DFT results

crystal & space group & system & theory & volume [Å^3/atom] & expt. \\
\hline
wurtzite CdTe & - & (11-20) in-plane biaxial strain of +2% & r²SCAN & 36.0 & unstrained CdTe (F-43m): volume 34.01 Å³/atom (diffraction) \\
CuNiYMg & F-43m & - & r²SCAN & 17.4 & - \\
LuCdAsS & R3m & - & r2SCAN-L & 28.8 & - \\
Sn$_{3}$Ag$_{2}$Ba & P6/mmm & - & r²SCAN & 27.1 & - \\
Cd$_{2}$SSe & I4$_{1}$/amd & (001) in-plane biaxial strain of +0.75% & DFT-LDA & 20.9 & - \\
CaKI$_{2}$Br & Cmcm & - & vdW-DF-C09 & 35.7 & - \\
AlGaAs$_{2}$ & R3m & - & PET-OMat-S (machine-learned potential) & 23.7 & - \\
Cu$_{2}$PtMg & P4/mmm & - & PET-OMat-S (machine-learned potential) & 14.0 & - \\
LiIrS2 & R-3m & - & BEEF-vdW & 16.3 & - \\
In$_{2}$Al$_{5}$As$_{6}$Bi & R3m & - & PET-OMAD-S (machine-learned potential) & 25.3 & - \\
Pt$_{3}$Nb & Pm-3m & - & r²SCAN & 15.7 & Pt3Nb (P21/m): volume 15.35 Å³/atom (diffraction) \\
Ir2RhAl3 & Cmmm & +1% biaxial strain in the (001) plane & r²SCAN & 13.5 & - \\
CsKIn2Pb2 & P4mm & - & SevenNet-0 (machine-learned potential) & 40.0 & - \\
BeGeSb$_{2}$ & I-42d & - & PET-OMAD-S (machine-learned potential) & 24.9 & - \\
CdKP & P-6m2 & - & DFT-LDA & 25.9 & - \\
half-Heusler PtTiGe & - & - & WC & 17.4 & - \\
Pb$_{3}$Sn$_{3}$S$_{2}$Se$_{4}$ & C2 & - & r2SCAN+SOC & 27.7 & - \\
CN & Pnnm & - & GGA-PBEsol & 6.1 & - \\
L10 NiFe & P4/mmm & - & TPSS & 11.0 & volume 11.49 Å³/atom (diffraction) \\
Ag2HgSnS2Te2 & C2 & - & rev-vdW-DF2 & 28.8 & - \\
CuAlO2 & I-42d & - & DFT-LDA & 10.5 & CuAlO2 (R-3m): volume 10.04 Å³/atom (diffraction) \\
TaNb$_{5}$AsBi$_{5}$ & Imm2 & - & MACE-MPA-0 (machine-learned potential) & 22.1 & - \\
PbMg$_{2}$S$_{3}$ & P-3m1 & (0001) in-plane biaxial strain of -1% & PBEsol+D3(BJ) & 19.1 & - \\
AlGa$_{2}$InP$_{4}$ & P-4m2 & (001) in-plane biaxial strain of -0.5% & GFN1-xTB (tight binding) & 22.8 & - \\